First-principles data

HSE06 run on In5PSb4 (R3m) finished: computed energy gap = 0.00 eV
PBEsol run on HfAlB4 (hafnium aluminum boride) (P6/mmm, #191), superlattice with 1/1 periodicity finished: electron-phonon resistivity at 300 K = 10.7 uOhm cm
DD-r2SCANH run on LiSc2TaO6 (lithium scandium tantalum oxide) (P21/c, #14) finished: computed Eg (direct) = 6.609 eV
HSEsol run on Ni-Pt-Ag-Bi compound Ni2PtAg3Bi6 (R-3, #148) finished: computed energy gap = 0.00 eV
PET-OMAD-S (machine-learned potential) run on SrAuLiSi2 (I-4m2) finished: ΔEf = -0.55 eV per atom
vdW-DF3-opt1 run on Rb2SrSn2Se4 (rubidium strontium tin selenide) (C2/m, #12) finished: volume = 31.7 Å³ per atom
BEEF-vdW run on InGaSTe (P-3m1, #164), -1.5% biaxial strain parallel to (0001) finished: computed energy gap = 0.00 eV
WC run on L12 ZrPt3 finished: volume = 16.1 Å³ per atom [experiment: volume 15.88 Å³/atom (diffraction)]